orthorhombic Pt₄AgTiCu₄ (Pmmm) was studied in optB88-vdW, where its volume per atom equals 14 Å^3/atom.

trigonal InAl₃Sb₂P₂ (P3m1) (+0.5% [11̄00] uniaxial strain) was studied in r2SCAN, where its volume per atom equals 26 Å^3/atom.

Within PET-OMAD-S+D3(BJ) (machine-learned potential), tetragonal LiAgGa₂Te₄ (I4̄2m) is found to have a volume per atom of 28 Å^3/atom.

Within HISS, tetragonal VRuCo₂ (P4/mmm) is found to have a volume per atom of 11 Å^3/atom.

CsRb2KH4 (Cmmm) was studied in r2SCAN+D3(BJ)-ATM+SOC, where its volume per atom equals 27 Å^3/atom.

Within HSE06+D3(BJ), monoclinic Y₃BiS₄Se₂ (Pm) is found to have a volume per atom of 25 Å^3/atom.

rhombohedral SrMg₂As₂O₈ (R3̄) was studied in r2SCAN+D3(BJ), where its volume per atom equals 12 Å^3/atom.

Within rigid-ion Morse (force field), thortveitite (Sc₂Si₂O₇) (C2/m) (external pressure of 12 GPa) is found to have a volume per atom of 11 Å^3/atom. In the lab, Sc2Si2O7 (C2/m) at ambient pressure shows a volume of 11.47 Å³/atom (diffraction).

Within optB88-vdW, Y4AsBiSb2 (Cmmm) (-2.4% biaxial strain in the (001) plane) is found to have a volume per atom of 28 Å^3/atom.

monoclinic In₂S₃ (C2/m) (biaxial ε_∥ = +1%, (001) plane) was studied in PBEsol, where its volume per atom equals 23 Å^3/atom. Experiment gives unstrained In2S3 (R-3c) a volume of 21.83 Å³/atom (diffraction).

tetragonal NbAg₄ (I4/m) (biaxial ε_∥ = -3%, (001) plane) was studied in r2SCAN, where its volume per atom equals 17 Å^3/atom.

orthorhombic S (Cmme) (external pressure of 1 GPa) was studied in LDA, where its volume per atom equals 21 Å^3/atom. In experiments on S (Fddd) at ambient pressure, the volume is 26.15 Å³/atom (293 K, diffraction).

tetragonal SrLa₂Zn₃ (P4/mmm) was studied in PET-MAD-S 1.6 (machine-learned potential), where its volume per atom equals 27 Å^3/atom.

cubic TiNiCoAl (F4̄3m) was studied in LDA, where its volume per atom equals 12 Å^3/atom.

eta-Ti₃N₂ (external pressure of 20 GPa) was studied in mBEEF, where its volume per atom equals 10 Å^3/atom.

trigonal BaPtWO₆ (P312) was studied in PET-OMat-S (machine-learned potential), where its volume per atom equals 16 Å^3/atom.

Within r2SCAN, rhombohedral NiCoS₂ (R3̄m) is found to have a volume per atom of 15 Å^3/atom.

tetragonal ordered Zr₀.₇₅Hf₀.₂₅Zn (P4/mmm) was studied in vdW-DF3-opt1, where its volume per atom equals 18 Å^3/atom.

orthorhombic Ba₂CaZn (Cmm2) was studied in HISS+SOC, where its volume per atom equals 45 Å^3/atom.

hexagonal BP (P6₃/mmc) was studied in MS2, where its volume per atom equals 10 Å^3/atom. Measurements on BP (F-43m) find a volume of 11.68 Å³/atom (diffraction).

Within PBEsol, tetragonal ScRh₂PtB (P4/mmm) is found to have a volume per atom of 14 Å^3/atom.

Within MACE-MPA-0+D3(BJ) (machine-learned potential), tetragonal Cs₂SrMgI₂Br₄ (I4/mmm) is found to have a volume per atom of 39 Å^3/atom.

rhombohedral CsMgN₃O₆ (R3) was studied in r2SCAN-L, where its volume per atom equals 13 Å^3/atom.

Within r2SCAN0, Cd4Zn3S6Se (R3m) (at 1 GPa) is found to have a volume per atom of 23 Å^3/atom.